* BaZrN2 (I-42d): HSE06 theoretical electronic band gap 3.2 eV [experimental value: BaZrN2 (P4/nmm): band gap 1.97 eV (polycrystal, optical absorption edge)]
* Pd$_{2}$Ni$_{2}$Ba$_{2}$Sb$_{3}$ (I$\bar{4}$m2): HSE06 theoretical electronic band gap 0.0 eV